First-principles data

Compound, Symmetry, System, Functional, Remark, Result, observed
tetragonal Cu₂HgTe₄Ti, "I4̄2m, #121", -, GGA-PBEsol, without LO-TO splitting, top zone-centre optical mode 284 cm-1, -
orthorhombic AuBr₂Cl₂K₂, "Cmmm, #65", -1.5% biaxial strain parallel to (001), GGA-PBEsol, -, V/N 30.1 Å³ per atom, -
monoclinic BaSe₄SrTi, "P2₁/m, #11", -, SCAN+rVV10, doubtful: it includes the strain energy of another functional's geometry, formation energy from the elements -1.89 eV/atom, -
cubic Au₂GaMn, "Fm3̄m, #225", at the lattice parameters of MnCu₂Ga, HSEsol, -, net magnetization 1.00 μB/atom, -
orthorhombic Cu₃Se₂TaTe₂, "Cmm2, #35", -, PET-OMAD-S (machine-learned potential), -, V/N 23.6 Å³ per atom, -
CdHgZnTe3, Imm2, -, SCAN, doubtful: it includes the strain energy of another functional's geometry, formation energy from the elements -0.36 eV/atom, -
GaAlB2P4, Pm, -2.4% biaxial strain in the (100) plane, r²SCAN, -, V/N 15.4 Å³ per atom, -
tetragonal BeS₂Zn, "P4̄m2, #115", -, GGA-PBEsol, -, V/N 16.5 Å³ per atom, -
Mg3BN3, P63/mmc, -1.5% biaxial strain in the (0001) plane, PET-MAD-S 1.6 (machine-learned potential), -, minimum optical phonon frequency ω_min at the Γ point (imaginary modes negative) 56.19 cm-1, -
PbSiGe4, Cc, -, r²SCAN, -, average distance from Pb to its 4 nearest neighbors 2.700 Å; average distance from Si to its 4 nearest neighbors 2.419 Å, -
Mg2CdO3, P-3m1, -, PET-OMAD-S (machine-learned potential), without LO-TO splitting, top zone-centre optical mode 589 cm-1, -
orthorhombic Lu₄O₄S₃, "Amm2, #38", -, r²SCAN, without LO-TO splitting, top zone-centre optical mode 579 cm-1, -
monoclinic Al₅Cu₂, "C2/m, #12", -, HSE, -, theoretical band gap E_g 0.00 eV, -
TaPtSe3Te, Cm, -3.6% biaxial strain in the (100) plane, HSE06+D3(BJ), -, V/N 20.9 Å³ per atom, -
hexagonal CdSSeSn, "P6̄m2, #187", -, r²SCAN, -, formation energy from the elements -0.50 eV/atom, -
orthorhombic AgCo₂Zr₂, "Immm, #71", -, PET-OMat-S (machine-learned potential), without LO-TO splitting, top zone-centre optical mode 264 cm-1, -
InGaS2, R3m, "+1% uniaxial strain along [0001], other dimensions held", rVV10, -, E_strain 0.291 meV atom⁻¹; uniaxial normal stress (compression negative) 0.358 GPa, -
orthorhombic B₄Nb, "Immm, #71", -, GGA-PBEsol, -, formation energy from the elements -0.12 eV/atom, -
hexagonal Al₃Cu₂Sr, "P6/mmm, #191", at the lattice parameters of SrAg₂Al₃, r²SCAN, -, "electronic density of states near the Fermi level (within about 0.2 eV) 0.318 states/eV per atom; directionally averaged bare plasma frequency 5.216 eV; Drude plasma frequency for light polarized in the basal plane 5.132 eV; bare c-axis plasma frequency ω_p,c 5.380 eV; ⟨ρλ⟩ (orientational average) 15.86 10⁻¹⁶ Ω m²; bulk resistivity × MFP, basal plane 16.04 10⁻¹⁶ Ω m²", -
orthorhombic C₅Ti₂W₃, "Amm2, #38", -, AM05, -, electronic density of states near the Fermi level (within about 0.2 eV) 0.736 states/eV per atom, -
trigonal N₆NbRu₂Zr₃, "P3m1, #156", -, r²SCAN, -, formation energy from the elements -1.07 eV/atom, -
monoclinic Ge₄SiSn₃, "Cm, #8", P = 1.5 GPa, LDA, -, electronic density of states near the Fermi level (within about 0.2 eV) 0.072 states/eV per atom, -
LuZrCu2Ga2, P-6m2, -, r²SCAN, -, formation energy from the elements -0.53 eV/atom, -
rhombohedral CdMgO₂, "R3m, #160", +3.6% biaxial strain parallel to (0001), HSE, -, theoretical smallest direct gap 2.175 eV, -
Ca2YCu3, P4/mmm, -, MS-B86bl, -, formation energy from the elements -0.07 eV/atom, -
dolomite-type C₂MgO₆Sr, -, -, GGA-PBEsol, -, average electron effective mass 1.37 mₑ, -
Ta2NbMo3, P4/mmm, -, GGA-PBEsol, -, electronic density of states near the Fermi level (within about 0.2 eV) 0.601 states/eV per atom; VRH shear modulus G 90.63 GPa; modulus of elasticity (Hill average) 241.8 GPa; C11 415.9 GPa; C12 155.3 GPa; C13 157.3 GPa, -
Li2PdO3, C2/m, -, HSE, -, theoretical band gap E_g 3.20 eV, band gap = 2.29 eV (UV-vis diffuse reflectance)
cubic Al₄Cd₃Mg₄Zn, "P4̄3m, #215", -, LDA, -, electronic density of states near the Fermi level (within about 0.4 eV) 0.365 states/eV per atom, -
monoclinic GaSe, "C2/m, #12", -, MACE-MPA-0+D3(BJ) (machine-learned potential), doubtful: it relaxed to a cell whose proportions differ from the given one's by over 8%, V/N 26.2 Å³ per atom, GaSe (P63/mmc): volume = 24.24 Å³/atom (diffraction)
tetragonal BiMn₂Rh₂Sb, "P4̄m2, #115", -, SevenNet-l3i5 (machine-learned potential), -, maximum phonon frequency at Γ (simulation cell) 204.7 cm-1; energy relative to the composition-weighted average of MnRhSb and MnRhBi in their F4̄3m forms 2.468 meV atom⁻¹, -
cubic AlIrLiTa, "F4̄3m, #216", P = 12 GPa, GGA-PBEsol, -, theoretical smallest direct gap 1.279 eV, -